Task: estimate the r2SCAN result for ZnHfN2 (R-3m) (remark: doubtful: two programs disagree under PBEsol).
Answer: relative energy E_rel (reference: P3m1 structure) 110.2 meV per atom

Task: estimate the SG4 result for Mg3HgSSe3 (Amm2) (remark: doubtful).
Answer: ε(0) 10

Q: What does PBEsol give for CuYSn (P63mc) (remark: without LO-TO splitting)?
A: The ω_max(Γ) is 196 1/cm.

Q: What does r2SCAN give for Hf2Mo (P-3m1)?
A: The calculated bandgap energy is 0.0 eV.

Task: estimate the mBEEF result for CrBiO4 (C2/c).
Answer: magnetic moment per atom 0.2 μB per atom

Task: estimate the MACE-MPA-0 (machine-learned potential) result for B1 ScSe (ε_biax = +2% in the (001) plane).
Answer: lowest zone-center optical phonon frequency (negative if imaginary) 163.7 1/cm

Task: estimate the PBEsol result for CsYIn2I5Br (P1).
Answer: polycrystalline longitudinal sound velocity 1.720 km s⁻¹, transverse elastic wave velocity in the polycrystal 0.624 km s⁻¹ and θD from the mean sound velocity 59.07 K

Task: estimate the r2SCAN result for Li2GeS3 (Cc) (remark: doubtful).
Answer: directional harmonic mean hole mass ⟨1/mh*⟩⁻¹ 0.873 m_0

Q: What does r2SCAN give for La2CCl (R-3m)?
A: The product of resistivity and electron mean free path in the ab plane is 15.77 10⁻¹⁶ Ω m² and the ρλ product along [001] is 77.01 10⁻¹⁶ Ω m².

Q: What does PBEsol give for Cd4ZnSTe4 (R3m)?
A: The ΔHf is -0.4 eV atom⁻¹.

Q: What does PBEsol give for V4FeCo5Al2 (I4/mmm)?
A: The calculated density is 7.299 g cm⁻³, the average nearest-neighbour interatomic distance is 2.448 Å, the a-axis length is 4.007 Å, the unit-cell parameter c is 17.24 Å, the average distance from Fe to its 14 nearest neighbors is 2.619 Å and the average distance from Co to its 14 nearest neighbors is 2.631 Å.

Q: What does GW (G0W0@PBE) give for K2LiAlH6 (Fm-3m) (at 4.5 GPa)?
A: The calculated bandgap energy is 4.9 eV.

Q: What does HSE06 give for Sn4S2SeTe (C2/m)?
A: The average volume per atom is 27 Å3/atom.

Task: estimate the PET-MAD-S 1.6 (machine-learned potential) result for InBi (F-43m).
Answer: average volume per atom 38 Å3/atom
Experiment gives InBi (P4/nmm) a volume of 29.88 Å³/atom (diffraction).

Q: What does HSE06+D3(BJ) give for ZrTiSnS6 (Cm)?
A: The calculated smallest direct gap is 1.333 eV and the directional harmonic mean hole mass ⟨1/mh*⟩⁻¹ is 0.602 m_0.

Task: estimate the PBEsol result for LaPd3Au2 (P6/mmm).
Answer: average volume per atom 19 Å3/atom

Task: estimate the HSE06 result for Ti3Cu4 (I4/mmm) (ε_biax = +2% in the (001) plane).
Answer: N(E) within ~0.2 eV of EF 0.310 states/eV per atom, spin polarisation in the vicinity of the Fermi level -7.25 %, maximum spin magnetic moment on a single atom 0.543 μ_B, elastic strain energy 7.389 meV per atom and average of the two in-plane principal stresses (tension taken as positive) 4.005 GPa
When unstrained Ti3Cu4 (I4/mmm) is measured, the ordered moment is 0.17 μB (single crystal, for Ti, 5 K, single-crystal neutron diffraction).

Q: What does PBEsol give for In2Al2N3As (Cm)?
A: The N(E) within ~0.4 eV of EF is 0.153 states/eV per atom and the highest zone-center phonon frequency of the computed cell is 613.3 1/cm.

Q: What does PBEsol give for CaFeOS (P21) (remark: doubtful: differences from other cells or methods may come from unequal k-meshes, smearings or other settings)?
A: The maximum spin magnetic moment on a single atom is 2.764 μ_B.

Q: What does PBEsol give for La2Cu3Ge (Pmm2) (on the lattice of La2Zn3Ge)?
A: The electron-phonon coupling constant λ is 0.579 and the electron MFP at 300 K is 3.745 nm.

Task: estimate the HISS result for Au2AgZn (P4/mmm) (pressure: 3 GPa).
Answer: N(E) within ~0.2 eV of EF 0.229 states/eV per atom and mean magnitude of the group velocity on the Fermi surface 12.61 10⁵ m/s

Q: What does PBEsol give for PdWP2 (P63/mmc) (at the lattice parameters of NiWP2)?
A: The calculated bandgap energy is 0.0 eV.

Q: What does PET-OMAD-S (machine-learned potential) give for In2SnPb (I-4m2) (uniaxial strain ε = +2% along [010]) (remark: doubtful: it relaxed to a cell whose proportions differ from the given one's by over 8%)?
A: The elastic strain energy is 0.381 meV per atom and the σ (uniaxial, tension positive) is 0.160 GPa.

Task: estimate the CHGNet 0.3.0 (machine-learned potential) result for CdHg2Zn2O5 (R3m).
Answer: average volume per atom 16 Å3/atom

Q: What does r2SCAN give for Cs2Cd2SnTe4 (C2/m) (uniaxial strain ε = -1% along [100])?
A: The average volume per atom is 39 Å3/atom.

Q: What does PBEsol give for AgAuCuNbTe4 (P222)?
A: The calculated smallest direct gap is 1.282 eV.

Q: What does vdW-DF3-opt1 give for Rb4Au4Se2TeS (Imm2)?
A: The average volume per atom is 32 Å3/atom.

Q: What does LAK give for Ir2Si (Fm-3m)?
A: The average volume per atom is 15 Å3/atom.

Q: What does HSE06+BSE give for tetragonal perovskite SrSnO3?
A: The refractive index at λ = 589 nm from the Bethe–Salpeter equation is 2.040.

Q: What does PBEsol give for Cu4ZnAl (C2/m)?
A: The compression modulus is 146 GPa.

Task: estimate the optB88-vdW result for HfTiSe2Te2 (P-3m1) (uniaxial strain ε = +1.5% along [11-20]).
Answer: N(E) within ~0.2 eV of EF 0.486 states/eV per atom, elastic strain energy 1.591 meV per atom and σ (uniaxial, tension positive) 1.266 GPa

Task: estimate the EAM (force field) result for MoNi (P4/nmm) (remark: doubtful: it relaxed to a cell whose proportions differ from the given one's by over 8%).
Answer: single-crystal elastic constant C44 93.42 GPa, Voigt-Reuss-Hill Poisson ratio ν_VRH 0.286, polycrystalline longitudinal sound velocity 5.272 km s⁻¹, transverse elastic wave velocity in the polycrystal 2.884 km s⁻¹ and θD from the mean sound velocity 399.0 K